Calculated properties

At the DFT (PBEsol) level, CuAu-ordered InGaSb2 shows a shear modulus (Hill average) of 24.24 GPa, a Young's modulus (Hill average) of 61.99 GPa, a highest zone-centre vibration of the computed cell of 201.8 cm⁻¹, an energy of mixing from GaSb and InSb in the F-43m structure of 15.30 meV/atom, a Poisson's ratio (Hill average) of 0.279 and a longitudinal speed of sound in a polycrystal of 3.745 km/s. According to PET-OMAD-S (machine-learned potential), cubic Au3 Cd1 (#221) has a shear modulus (Hill average) of 18.78 GPa, a Young's modulus (Hill average) of 53.77 GPa, an elastic constant C11 of 152.0 GPa, an elastic constant C12 of 120.8 GPa, an elastic constant C44 of 21.26 GPa and a Poisson's ratio (Hill average) of 0.432. At the PET-OMAD-S (machine-learned potential) level, tetragonal yttrium vanadate (#141) shows a shear modulus (Hill average) of 49.47 GPa, a Young's modulus (Hill average) of 132.1 GPa, an elastic constant C11 of 238.7 GPa, an elastic constant C12 of 49.81 GPa, an elastic constant C13 of 83.83 GPa and an elastic constant C33 of 306.4 GPa. Experiment gives YVO4 (I41/amd) a Young's modulus of 133 GPa, a C11 of 244.5 GPa (zircon, 300 K, ultrasonic), a C12 of 48.9 GPa, a C13 of 81.2 GPa and a C33 of 313.7 GPa (zircon, 300 K, ultrasonic). At the PET-OMAD-S (machine-learned potential) level, tetragonal Cu2 K1 Se2 (#139) shows a shear modulus (Hill average) of 16.58 GPa, a Young's modulus (Hill average) of 43.45 GPa, an elastic constant C11 of 72.73 GPa, an elastic constant C12 of 24.46 GPa, an elastic constant C13 of 28.29 GPa and an elastic constant C33 of 44.42 GPa. According to DFT (PBEsol), monoclinic Cd4 S1 Se3 (#8) has a shear modulus (Hill average) of 15.18 GPa, a Young's modulus (Hill average) of 41.63 GPa, a highest zone-centre vibration of the computed cell of 259.7 cm⁻¹, an energy of mixing from CdSe and CdS in the P63mc structure of 4.883 meV/atom, a Poisson's ratio (Hill average) of 0.372 and a longitudinal speed of sound in a polycrystal of 3.691 km/s. According to PET-OMAD-S (machine-learned potential), zincblende zinc monosulfide has a shear modulus (Hill average) of 33.28 GPa, a Young's modulus (Hill average) of 87.09 GPa, an elastic constant C11 of 102.4 GPa, an elastic constant C12 of 62.41 GPa, an elastic constant C44 of 46.84 GPa and a Poisson's ratio (Hill average) of 0.308. Measurements on ZnS (F-43m) find a shear modulus of 31.8 GPa (β, polycrystal), a Young's modulus of 74.5 GPa (Cleartran grade), a C11 of 101 GPa (zincblende, single crystal, 298 K), a C12 of 66.6 GPa (zincblende), a C44 of 46.1 GPa (at room temperature, on a single crystal) and a Poisson's ratio of 0.31 (sphalerite). According to DFT (PBEsol), tetragonal Al3 As2 In1 N2 (#115) has a shear modulus (Hill average) of 49.52 GPa, a Young's modulus (Hill average) of 129.2 GPa, an elastic constant C11 of 189.4 GPa, an elastic constant C12 of 87.95 GPa, an elastic constant C13 of 76.65 GPa and an elastic constant C33 of 142.7 GPa. According to DFT (PBE), zincblende boron monoarsenide (at 12 GPa) has a shear modulus (Hill average) of 139.5 GPa, a Young's modulus (Hill average) of 332.4 GPa, an elastic constant C11 of 322.9 GPa, an elastic constant C12 of 107.8 GPa and an elastic constant C44 of 166.0 GPa. Experimentally, BAs (F-43m) at ambient pressure has a C11 of 291 GPa (single crystal, 295 K, picosecond interferometry) and a C44 of 173 GPa (single crystal, 295 K, picosecond interferometry). Experimentally, BAs (cubic, F-43m) at ambient pressure has a Young's modulus of 388 GPa (single crystal). Experimentally, BAs (zinc blende, F-43m) at ambient pressure has a shear modulus of 128 GPa (single crystal, from measured elastic constants) and a C12 of 79.5 GPa (single crystal, from C11 and literature bulk modulus). According to DFT (PBEsol), tetragonal As1 B2 N1 (#115) (-1% biaxial strain in the (001) plane) has a shear modulus (Hill average) of 178.8 GPa, a Young's modulus (Hill average) of 421.5 GPa, an elastic constant C11 of 463.9 GPa, an elastic constant C12 of 63.62 GPa, an elastic constant C13 of 112.1 GPa and an elastic constant C33 of 468.1 GPa. At the PET-MAD-S 1.6 (machine-learned potential) level, TiRhAl2 (P-6m2) shows a shear modulus (Hill average) of 54.29 GPa, a Young's modulus (Hill average) of 142.2 GPa, an elastic constant C11 of 166.0 GPa, an elastic constant C12 of 82.86 GPa, an elastic constant C13 of 104.0 GPa and an elastic constant C33 of 233.8 GPa. According to PET-OMat-S (machine-learned potential), HfNb2CN2 (P-3m1) has a shear modulus (Hill average) of 125.0 GPa, a Young's modulus (Hill average) of 318.0 GPa, an elastic constant C11 of 391.3 GPa, an elastic constant C12 of 129.4 GPa, an elastic constant C13 of 174.3 GPa and an elastic constant C33 of 356.9 GPa. At the SevenNet-l3i5 (machine-learned potential) level, iridium shows a shear modulus (Hill average) of 122.7 GPa, a Young's modulus (Hill average) of 329.9 GPa, an elastic constant C11 of 461.6 GPa, an elastic constant C12 of 300.5 GPa, an elastic constant C44 of 162.6 GPa and a Poisson's ratio (Hill average) of 0.345. In experiments on Ir (Fm-3m), the shear modulus is 210 GPa (fcc, 293 K), the Young's modulus is 528 GPa (fcc), the C11 is 580 GPa (single crystal, 300 K), the C12 is 242 GPa (single crystal, 300 K), the C44 is 256 GPa (single crystal, 300 K) and the Poisson's ratio is 0.26. At the PET-OMAD-S (machine-learned potential) level, Ge2Sn (I41/amd) shows a shear modulus (Hill average) of 26.96 GPa, a Young's modulus (Hill average) of 69.17 GPa, an elastic constant C11 of 92.64 GPa, an elastic constant C12 of 25.52 GPa, an elastic constant C13 of 40.58 GPa and an elastic constant C33 of 79.22 GPa. According to PET-OMAD-S (machine-learned potential), AlB2-type yttrium diboride (at 8 GPa) has a shear modulus (Hill average) of 152.1 GPa, a Young's modulus (Hill average) of 355.4 GPa, an elastic constant C11 of 376.4 GPa, an elastic constant C12 of 79.55 GPa, an elastic constant C13 of 89.68 GPa and an elastic constant C33 of 339.5 GPa. According to DFT (PBEsol), tetragonal Al1 As2 In2 Sb1 (#119) has a shear modulus (Hill average) of 26.32 GPa, a Young's modulus (Hill average) of 68.08 GPa, an elastic constant C11 of 97.06 GPa, an elastic constant C12 of 27.11 GPa, an elastic constant C13 of 42.91 GPa and an elastic constant C33 of 74.70 GPa. According to DFT (PBEsol), alpha-gallium sesquioxide (#167) (at 12 GPa) has a shear modulus (Hill average) of 107.9 GPa, a Young's modulus (Hill average) of 285.7 GPa, an elastic constant C11 of 451.3 GPa, an elastic constant C12 of 222.7 GPa and an elastic constant C13 of 179.1 GPa. When Ga2O3 (R-3c) is measured, the Young's modulus is 283.4 GPa (film, (0001) face, nanoindentation). When Ga2O3 (β, C2/m) at ambient pressure is measured, the shear modulus is 88 GPa (298 K, Voigt average of measured single-crystal stiffnesses). At the PET-MAD-S 1.6 (machine-learned potential) level, TiTaRuAl (P4mm) shows a shear modulus (Hill average) of 60.45 GPa, a Young's modulus (Hill average) of 159.9 GPa, an elastic constant C11 of 274.9 GPa, an elastic constant C12 of 101.3 GPa, an elastic constant C13 of 123.5 GPa and an elastic constant C33 of 153.9 GPa. At the PET-OMAD-S (machine-learned potential) level, trigonal C3 Hf2 Zr1 (#164) shows a shear modulus (Hill average) of 154.2 GPa, a Young's modulus (Hill average) of 376.5 GPa, an elastic constant C11 of 421.4 GPa, an elastic constant C12 of 112.4 GPa, an elastic constant C13 of 139.6 GPa and an elastic constant C33 of 394.6 GPa. At the PET-MAD-S 1.6 (machine-learned potential) level, C15 LaRh2 (Fd-3m) shows a shear modulus (Hill average) of 43.44 GPa, a Young's modulus (Hill average) of 117.7 GPa, an elastic constant C11 of 171.3 GPa, an elastic constant C12 of 116.5 GPa, an elastic constant C44 of 59.16 GPa and a Poisson's ratio (Hill average) of 0.354. At the PET-OMAD-S (machine-learned potential) level, cubic Ag1 Au3 Mg4 (#229) shows a shear modulus (Hill average) of 31.36 GPa, a Young's modulus (Hill average) of 83.34 GPa, a highest zone-centre vibration of the computed cell of 262.5 cm⁻¹, an energy of mixing from MgAg and MgAu in the Pm-3m structure of -5.859 meV/atom, a Poisson's ratio (Hill average) of 0.329 and a longitudinal speed of sound in a polycrystal of 3.587 km/s. At the PET-OMat-S (machine-learned potential) level, YGa2 (P6/mmm) shows a shear modulus (Hill average) of 48.98 GPa, a Young's modulus (Hill average) of 118.2 GPa, an elastic constant C11 of 162.3 GPa, an elastic constant C12 of 46.79 GPa, an elastic constant C13 of 40.82 GPa and an elastic constant C33 of 71.39 GPa. At the PET-OMAD-S (machine-learned potential) level, cubic Ru4 Sc3 Ti1 (#229) shows a shear modulus (Hill average) of 58.30 GPa, a Young's modulus (Hill average) of 155.5 GPa, a highest zone-centre vibration of the computed cell of 290.1 cm⁻¹, an energy of mixing from ScRu and TiRu in the Pm-3m structure of 1.237 meV/atom, a Poisson's ratio (Hill average) of 0.333 and a longitudinal speed of sound in a polycrystal of 5.417 km/s. According to DFT (PBEsol), TlYS2 (R-3m) has a shear modulus (Hill average) of 29.43 GPa, a Young's modulus (Hill average) of 74.19 GPa, an elastic constant C11 of 92.44 GPa, an elastic constant C12 of 26.56 GPa and an elastic constant C13 of 33.95 GPa. At the DFT (PBE) level, cubic Br3 H1 K4 (#221) shows a shear modulus (Hill average) of 7.63 GPa, a Young's modulus (Hill average) of 19.31 GPa, a highest zone-centre vibration of the computed cell of 280.2 cm⁻¹, a Poisson's ratio (Hill average) of 0.266, a longitudinal speed of sound in a polycrystal of 3.216 km/s and a transverse speed of sound in a polycrystal of 1.815 km/s. According to DFT-LDA, cubic boron nitride (#216) has a shear modulus (Hill average) of 402.2 GPa, a Young's modulus (Hill average) of 904.2 GPa, an elastic constant C11 of 820.3 GPa, an elastic constant C12 of 191.3 GPa and an elastic constant C44 of 474.1 GPa. As measured, it has a shear modulus of 405 GPa (cubic, polycrystal, 298 K, binderless sintered, grain size 2-12 um), a Young's modulus of 850 GPa (cubic, ceramic, 298 K), a C11 of 820 GPa, a C12 of 190 GPa (cubic (c-BN)) and a C44 of 480 GPa (cubic). At the DFT (PBEsol) level, tetragonal boron arsenate (#82) (on the lattice of BPO4) shows a shear modulus (Hill average) of 41.41 GPa, a Young's modulus (Hill average) of 103.9 GPa, an elastic constant C11 of 132.6 GPa, an elastic constant C12 of 2.96 GPa and an elastic constant C13 of 67.35 GPa. At the DFT (PBEsol) level, tetragonal nickel sulphide (#131) shows a shear modulus (Hill average) of 22.00 GPa, a Young's modulus (Hill average) of 62.24 GPa, an elastic constant C11 of 187.0 GPa, an elastic constant C12 of 42.28 GPa, an elastic constant C13 of 109.1 GPa and an elastic constant C33 of 252.3 GPa. At the DFT (PBEsol) level, trigonal Al2 N1 P1 (#156) shows a shear modulus (Hill average) of 55.41 GPa, a Young's modulus (Hill average) of 143.5 GPa, an elastic constant C11 of 185.1 GPa, an elastic constant C12 of 80.54 GPa, an elastic constant C13 of 68.66 GPa and an elastic constant C33 of 250.7 GPa. At the PET-OMat-S (machine-learned potential) level, tetragonal C4 Si3 Ti1 (#115) shows a shear modulus (Hill average) of 84.78 GPa, a Young's modulus (Hill average) of 221.2 GPa, an elastic constant C11 of 407.1 GPa, an elastic constant C12 of 32.63 GPa, an elastic constant C13 of 122.3 GPa and an elastic constant C33 of 330.8 GPa. According to DFT (PBEsol), trigonal Ca1 Ga1 H1 Si1 (#156) (+3% biaxial strain in the (0001) plane) has a shear modulus (Hill average) of 39.56 GPa, a Young's modulus (Hill average) of 92.85 GPa, an elastic constant C11 of 130.7 GPa, an elastic constant C12 of 31.43 GPa, an elastic constant C13 of 19.44 GPa and an elastic constant C33 of 59.15 GPa. According to DFT (PBEsol), cubic O1 S1 Sn1 (#198) has a shear modulus (Hill average) of 19.16 GPa, a Young's modulus (Hill average) of 54.28 GPa, an elastic constant C11 of 134.3 GPa, an elastic constant C12 of 95.37 GPa and an elastic constant C44 of 18.97 GPa. At the PET-OMAD-S (machine-learned potential) level, rhombohedral sodium indate (#166) shows a shear modulus (Hill average) of 56.92 GPa, a Young's modulus (Hill average) of 141.9 GPa, an elastic constant C11 of 216.2 GPa, an elastic constant C12 of 72.02 GPa, an elastic constant C13 of 39.53 GPa and an elastic constant C33 of 137.2 GPa.